DFT results

ScInO3 (P63/mmc), Sn_In, 1 out of 6 by DFT-PBEsol => unit-cell edge length a 3.430 Å, c 12.56 Å, avg. dopant–NN distance (6 neighbors) 2.177 Å, ΔV_atom/V_atom 0.967 %
Co2PtNi9 (P4/mmm), Cu_Ni (site 4 of 4), x_Cu = 11.1% by DFT-PBE => unit-cell edge length a 3.593 Å, c 10.62 Å, avg. dopant–NN distance (12 neighbors) 2.513 Å, ΔV_atom/V_atom 0.791 %
PtCuAl3 (P3m1) by DFT-PBE => unit-cell edge length a 4.239 Å, c 5.075 Å
WC-type zirconium monosulfide by DFT-PBE => unit-cell edge length a 3.448 Å, c 3.456 Å, density 5.753 g/cc, average nearest-neighbor distance ⟨d_NN⟩ 2.636 Å, minimum atomic pair distance r_min 2.636 Å; vs experiment: a = 3.446, c = 3.445 Å (powder)
Hf2TiSnO8 (P2), N_O (site 4 of 4), 1 out of 32 by DFT-PBE => unit-cell edge length a 5.591 Å, unit-cell edge length b 5.593 Å, c 5.954 Å, avg. dopant–NN distance (3 neighbors) 2.097 Å, ΔV_atom/V_atom 0.458 %
NbMoAl10 (R-3) by DFT-r2SCAN => unit-cell edge length a 4.950 Å, c 26.35 Å
ordered Ga0.375Al0.625N (P3m1) by DFT-PBEsol => unit-cell edge length a 3.138 Å, c 20.27 Å
Y3Sc2InN6 (Pmm2), O_N (site 6 of 6), x_O = 16.7% by DFT-PBEsol => unit-cell edge length a 3.307 Å, unit-cell edge length b 4.737 Å, c 9.866 Å, avg. dopant–NN distance (6 neighbors) 2.362 Å, ΔV_atom/V_atom -1.070 %
ordered HfS0.4Se1.6 (P3m1), Sb_Se (site 2 of 8), x_Sb = 12.5% by PBE+D3(BJ) => unit-cell edge length a 3.665 Å, c 30.72 Å, avg. dopant–NN distance (3 neighbors) 3.016 Å, ΔV_atom/V_atom 0.181 %
Al2Ga2AsPSb2 (Pm) by DFT-PBE => unit-cell edge length a 7.256 Å, unit-cell edge length b 4.189 Å, c 7.271 Å
ordered AlAs0.5P0.5 (P-4m2) by DFT-PBEsol => unit-cell edge length a 3.946 Å, c 5.563 Å
WSSe (P-6m2), substitutional vanadium on the W site (next to 6 Se), 1 out of 12 by PBE+D3(BJ) => unit-cell edge length a 3.218 Å, c 24.73 Å, avg. dopant–NN distance (6 neighbors) 2.469 Å, ΔV_atom/V_atom -0.732 %